Calculated properties

At the GGA-PBE level, V2Nb4BC4 (C2/m) shows a V/N of 11.8 A^3/atom. At the GGA-PBEsol level, LaVGe4 (F222) shows a ρ of 7.004 g/cm3, an average nearest-neighbor distance ⟨dNN⟩ of 2.760 Å, an a-axis lattice constant of 5.406 Å, a lattice constant b of 8.925 Å, a c of 9.442 Å and a ⟨dNN⟩ (La site, 10-fold coordination) of 2.974 Å. According to PET-OMat-S (machine-learned potential), rock salt VN has a longitudinal wave velocity of the polycrystalline aggregate of 8.846 km/s, a vt (polycrystal) of 4.915 km/s and a Debye temperature derived from elastic moduli of 789.9 K. As measured, it has a Debye temperature of 527 K (NaCl type, 298 K, diffraction, X-ray Debye-Waller factors). At the GGA-PBE level, LaCo2As2 (I4/mmm) shows an E_form of -0.76 eV per atom. According to GGA-PBEsol, D023 MnPd3 (I4/mmm) has a net magnetic moment μ of 1.17 μB per atom. According to PET-OMat-S (machine-learned potential), CrSi2-type TaGe2 has a V/N of 16.5 A^3/atom. Measurements on it find a volume of 15.79 Å³/atom (diffraction). At the CHGNet 0.3.0 (machine-learned potential) level, TlAlH4 (I4/mcm) (+3% biaxial strain in the (001) plane) shows a V/N of 12.2 A^3/atom. At the GGA-PBEsol level, wurtzite GaAs (P63mc) shows a Debye temperature derived from elastic moduli of 331.7 K. Experimentally, GaAs (F-43m) has a Debye temperature of 358 K (single crystal, 200 K, calorimetric). At the PET-OMAD-S+D3(BJ) (machine-learned potential) level, ordered WS0.75Se1.25 (P3m1) (P3m1-ordered, unlike-pair fraction 25%) shows an energy difference ΔE with respect to the P3m1 arrangement having 30% dissimilar-atom pairs of 3.318 meV/atom. According to rSCAN, a sheet of Bi3Se4 (remark: doubtful: it includes the strain energy of another functional's geometry) has an E_form of -0.31 eV per atom. According to MACE-MPA-0 (machine-learned potential), the gallium indium nitride Ga2InN3 (P-3m1) has an E_form of 0.10 eV per atom. At the revPBE level, Zr3Ag intermetallic (Pm-3m) (ε_biax = -1.5% in the (001) plane) shows an electronic density of states near the Fermi level (within about 0.2 eV) of 1.390 states/eV per atom, an average vF of 2.649 10⁵ m/s, an E(ε) − E(0) of 3.732 meV/atom and a half-trace of the in-plane stress tensor (compression negative) of -1.623 GPa. According to GGA-PBE, Hf2WSiO8 (P2) has a ρ of 8.815 g/cm3, an average nearest-neighbor distance ⟨dNN⟩ of 1.900 Å, an a-axis lattice constant of 4.614 Å, a lattice constant b of 5.511 Å, a c of 5.174 Å and a β angle of the conventional unit cell of 93.74 °. According to r²SCAN, ordered In0.5Sc0.25Al0.25N (Cm) (under uniaxial strain of +2% in the [100] direction, other dimensions fixed) has a calculated Eg of 1.56 eV. At the B3LYP level, ordered LaTa0.5Nb0.5O4 (C2) shows a calculated Eg (direct) of 5.846 eV. According to PET-OMat-S (machine-learned potential), ordered YSc0.5In0.25Ga0.25N2 (Pm) has a lowest Γ-point phonon frequency excluding acoustic modes (imaginary reported as negative) of -49.00 cm-1. According to PET-OMAD-S (machine-learned potential), ordered Hf0.5Zr0.5NbO4 (P2/m) (uniaxial strain ∥ [010]: +1.5%) has an E(ε) − E(0) of 1.655 meV/atom and a σ (uniaxial, tension positive) of 3.311 GPa. According to GGA-PBEsol, the lead strontium titanium oxide PbSrTi2O6 (P4/mmm) has an E_form of -2.84 eV per atom. According to GGA-PBE, Si3As4 (Fd-3m) (remark: doubtful) has an electronic density of states near the Fermi level (within about 0.4 eV) of 0.404 states/eV per atom. At the MACE-MPA-0 (machine-learned potential) level, ZnCa2O2Cl2 (I4/mmm) shows a lowest Γ-point phonon frequency excluding acoustic modes (imaginary reported as negative) of 76.93 cm-1. At the vdW-DF-cx level, B1 NaF (under uniaxial strain of +2% in the [110] direction, other dimensions fixed) shows an E(ε) − E(0) of 1.190 meV/atom and a σ (uniaxial, tension positive) of 1.514 GPa. At the PBE+U level, Cd2FeSiO5 (P4/nmm) shows an a-axis lattice constant of 6.777 Å and a c of 5.014 Å. According to r2SCAN+D3(BJ), nevskite (BiSe) (ε_biax = +1% in the (0001) plane) has an a-axis lattice constant of 4.256 Å, a c of 23.08 Å, a ρ of 7.924 g/cm3, an average nearest-neighbor distance ⟨dNN⟩ of 2.932 Å, a shortest Se–X distance (X in the first shell) of 2.868 Å and a maximum first-shell bond length around selenium of 3.105 Å. When unstrained BiSe (P-3m1) is measured, a = 5.99 Å (298 K) and the density is 7.98 g/cm³. According to GGA-PBE, a 2D sheet of Bi2CrS2Te2 has an a-axis lattice constant of 4.125 Å, an average nearest-neighbor distance ⟨dNN⟩ of 2.804 Å, a thickness between the outermost atoms of 10.15 Å, a shortest Bi–X distance (X in the first shell) of 2.739 Å and a maximum first-shell bond length around bismuth of 3.075 Å. At the SCAN level, Ga2GeSiO7 (Cm) (remark: doubtful) shows a direction-averaged hole mass mh (harmonic mean) of 2.200 m₀. At the LAK level, the tantalum niobium nitride TaNb2N3 (I4/mmm) shows a V/N of 11.1 A^3/atom. According to PBE+D3(BJ), Li3Hg intermetallic (Fm-3m) (remark: without LO-TO splitting) has a top zone-centre optical mode of 381 cm-1. At the MACE-MPA-0 (machine-learned potential) level, ordered RuSn0.25Si0.75 (R3) (remark: without LO-TO splitting) shows a top zone-centre optical mode of 391 cm-1. At the PBE+U level, the gadolinium iron boride GdFeB4 (Pbam) shows an a-axis lattice constant of 5.929 Å, a lattice constant b of 11.47 Å and a c of 3.411 Å. According to rVV10, ordered MoS0.75Te1.25 (Cm) (under uniaxial strain of -3.6% in the [010] direction, other dimensions fixed) has a calculated Eg (direct) of 0.779 eV. According to GGA-PBE, the lead zirconium oxide PbZrO3 (Amm2) (uniaxial strain ∥ [010]: -2%) has an effective mass of electrons of 0.36 m₀. According to SCAN, HAlO2 (Pa-3) (uniaxial strain ∥ [001]: +1.6%) has an effective mass of electrons of 0.38 m₀.